Computed values

Within r2SCANh, Mg$_{2}$CdO$_{3}$ (space group P4$_{2}$/mmc) is found to have a calculated VBM–CBM gap of 2.6 eV. Within r2SCAN+rVV10, MoVTe$_{4}$ (space group P$\bar{6}$m2) is found to have a maximum local spin moment of 1.248 μB. Within GGA-PBEsol, ZnHfN$_{2}$ (space group I4$_{1}$/amd) is found to have a harmonic average of the effective mass of holes over crystal directions of 0.559 mₑ, a Voigt–Reuss–Hill shear modulus of 99.60 GPa, an isotropic Young's modulus in the Voigt–Reuss–Hill (VRH) scheme of 255.3 GPa, an elastic tensor component C$_{11}$ of 414.7 GPa and an elastic tensor component C$_{12}$ of 205.2 GPa. Within optB88-vdW, Ca4Pt2FeNiN2 (space group I4/mmm) (+1.6% biaxial strain in the (001) plane) is found to have a DOS within ~0.2 eV of E$_{F}$ of 0.344 states/eV per atom, a degree of spin polarisation around E$_{F}$ of -7.91 % and a maximum local spin moment of 1.681 μB. Within r²SCAN, Ba$_{2}$HfS$_{4}$ (space group I4/mmm) (-1.5% biaxial strain in the (001) plane) is found to have a volume of 27 Å^3/atom. SrIn$_{2}$O$_{4}$ (space group C2) was studied in MS-B86bl, where its volume equals 16 Å^3/atom. Experiment gives SrIn2O4 (Pnma) a volume of 13.10 Å³/atom (diffraction). Within r²SCAN, VGa (space group Cmcm) is found to have a maximum distance from V to its first-shell neighbors of 2.883 Å. Ga$_{2}$SiS (space group I$\bar{4}$2d) was studied in r2SCAN+D4, where its volume equals 21 Å^3/atom. Al$_{3}$GaS$_{4}$Te$_{2}$ (space group Cm) was studied in SOGGA (remark: doubtful: the gap is so narrow that the bands may be crossed or inverted), where its calculated direct band gap equals 0.135 eV. Within GGA-PBEsol, hexagonal Ga$_{2}$S$_{3}$ (-1% biaxial strain in the (11-20) plane) is found to have an a of 6.368 Å, a unit cell dimension c of 17.84 Å, a D$_{calc}$ of 3.718 g/cm³, a maximum distance from Ga to its first-shell neighbors of 2.327 Å and an out-of-plane strain normal to (11$\bar{2}$0) of 0.590 %. As measured, unstrained Ga2S3 (P61) has a = 6.385, c = 18.04 Å (diffraction structure determination). As measured, unstrained Ga2S3 (α) has a density of 3.65 g/cm³. Within BEEF-vdW, SrCa3Cu (space group Pm-3m) (remark: doubtful) is found to have a DOS within ~0.2 eV of E$_{F}$ of 1.182 states/eV per atom. GeSi3 (space group R-3) (+1% biaxial strain in the (0001) plane, other dimensions held) was studied in GFN1-xTB (tight binding), where its calculated VBM–CBM gap equals 0.0 eV. Within SOGGA, WRuRhPt (space group Pmmm) is found to have a formation enthalpy of -0.2 eV/atom. Within r²SCAN, Ti2CGe MAX phase (space group P63/mmc) (+1.5% biaxial strain in the (10-10) plane, other dimensions held) is found to have an electron-phonon resistivity at 300 K of 21 μΩ cm. As measured, unstrained Ti2CGe (211 MAX phase, P63/mmc) has a resistivity of 30 μΩ cm (300 K). VW$_{3}$ (space group P4/mmm) was studied in RPA@r2SCAN, where its energy relative to the Fm$\bar{3}$m phase equals -6.98 meV/atom. KAgCdSe$_{2}$ (space group P2/c) was studied in LDA, where its calculated VBM–CBM gap equals 1.4 eV. MgRh$_{2}$NiC (space group P4/mmm) was studied in LDA (remark: without LO-TO splitting), where its highest phonon wavenumber at q = 0 (without LO–TO splitting) equals 600 cm-1. Cl1 N3 Pb1 (space group P2₁/m) (+2.4% uniaxial strain along [001]) was studied in GGA-PBEsol (remark: without LO-TO splitting), where its highest phonon wavenumber at q = 0 (without LO–TO splitting) equals 2082 cm-1. Ni3In (space group Pm-3m) (-1.2% uniaxial strain along [001]) was studied in PBEsol+DMFT, where its calculated VBM–CBM gap equals 0.0 eV. In experiments on unstrained Ni3In (P63/mmc), the band gap is 0 eV (a metal, no gap). BeCuAs (space group R$\bar{3}$m) was studied in GGA-PBEsol, where its elastic Debye temperature θ$_{D}$ equals 342.1 K. Within LDA, Ba$_{2}$IrBiO$_{6}$ (space group P$\bar{1}$) (remark: doubtful: it includes the strain energy of another functional's geometry) is found to have a formation enthalpy of -2.2 eV/atom. HgPbSe$_{2}$ (space group P$\bar{4}$m2) (+1% biaxial strain in the (110) plane) was studied in mBEEF, where its E$_{strained}$ − E$_{unstrained}$ equals 0.487 meV/atom and its average in-plane stress (σ$_{xx}$ + σ$_{yy}$)/2 (tensile > 0) equals 0.245 GPa. CGe2Si5 (space group P3m1) was studied in MACE-MPA-0 (machine-learned potential) (remark: without LO-TO splitting), where its highest phonon wavenumber at q = 0 (without LO–TO splitting) equals 473 cm-1. Hf2TiNbN (space group P4/mmm) was studied in HSE06, where its DOS within ~0.2 eV of E$_{F}$ equals 0.428 states/eV per atom.